DFT results

Compound & Symmetry & Case & Method & Remark & Result & observed \\
\hline
Tl2Se & P-3m1 & no spin & DFT-r2SCAN & - & D_calc 8.11 g/cm^3; energy of cohesion 2.67 eV atom⁻¹; density of states at the Fermi level 0.02 per eV per atom & Tl2Se (phase not stated): density 9.05 g/cm³ (298 K), cohesive energy 2.37 eV per atom (heats of formation) \\
ZnIn2GeN4 & Pc, no. 7 & - & DFT-r2SCAN & - & energy separation to the next conduction band at the CBM 2.79 eV; minimum energy spacing between the highest and second-highest valence bands near the band edge 0.05 eV; smallest principal effective mass of holes 0.47 m_0; hole effective mass in the heaviest direction 2.29 m_0; energy separation between the VBM and the opposite-spin valence band edge 0.00 eV; separation ΔE between the top valence band and the next lower band at the hole band edge 0.11 eV & - \\
Lu3Y & P63/mmc & - & DFT-r2SCAN & - & rigidity modulus 34 GPa; elastic modulus 81 GPa & - \\
KAlSb4 & Pnma, no. 62 & - & DFT-HSE06 & - & calculated band gap Eg 0.73 eV & - \\
InSbSe & P-3m1 & - & r2SCAN+rVV10 & - & calculated band gap Eg 0.16 eV & - \\
Sc2NiSi & P21/m & (100) surface, no spin & r2SCAN+rVV10 & - & E_vac − EF 3.33 eV & - \\
pyrochlore iridate Y2Ir2O7 & - & - & DFT-r2SCAN & - & cell volume per atom 11.9 Å³/atom & - \\
Mg15AuHf8O32 & P1, no. 1 & - & DFT-r2SCAN & the magnetic order is undecided & net magnetic moment μ 0.02 μB per atom & - \\
WB26N27 & Cm, no. 8 & - & DFT-r2SCAN & - & incompressibility 121 GPa & - \\
rock-salt PbTe & - & - & DFT-HSE06 & - & calculated lowest direct bandgap 1.19 eV; calculated Eg (with SOC) 0.23 eV; D_calc 8.01 g/cm^3; ΔE vs. competing phases -272 meV atom⁻¹ & smallest direct gap 0.32 eV (rocksalt, 300 K), band gap 0.19 eV (rock salt, 4 K, earlier experiment), density 8.16 g/cm³ (altaite, 293 K) \\
MgAu2F8 & P21/c, no. 14 & - & DFT-r2SCAN & - & net magnetic moment μ 0.00 μB per atom & - \\
PtS & P42/mmc, no. 131 & - & G0W0 with spin-orbit coupling & - & calculated band gap Eg 1.34 eV & band gap 0.64 eV (thermal gap) \\